Computed values

Ca$_4$TeSF$_4$ [No. 65], uniaxial [010] strain of +1.2% by HSE → theoretical minimum direct band gap 3.595 eV, median optical transition energy 6.783 eV
tin(IV) oxide [No. 180] by GW (G0W0@r²SCAN) → theoretical minimum direct band gap 4.608 eV; vs expt.: SnO2 (P42/mnm): band gap 3.5 eV (n-type electrode)
HfMo3Se2Te6 [P3m1] by revTPSS → near-Fermi-level density of states (DOS, window half-width ≈ 0.4 eV) 0.259 states/eV per atom
Hf$_2$Mn$_2$Zn [No. 71] by SevenNet-l3i5 (machine-learned potential) (remark: doubtful: it relaxed to a cell whose proportions differ from the given one's by over 8%; without LO-TO splitting) → highest optical phonon frequency at Γ 395 1/cm
MnNiF$_6$ [No. 148] by PBEsol+SOC → largest local spin magnetic moment μ$_{spin}$ 2.799 μB, maximum absolute site-resolved orbital moment m$_{orb}$ 0.158 μB
cubic vanadium(III) nitride by r²SCAN → average volume per atom 8.7 A^3/atom; vs expt.: volume 8.79 Å³/atom (diffraction)
Pb2HfTiO6 [P4/mmm] by SevenNet-0+D3(BJ) (machine-learned potential) → average volume per atom 13.3 A^3/atom
CI$_3$F [No. 62] by HSE06+D3(BJ) → theoretical band gap E$_g$ 2.83 eV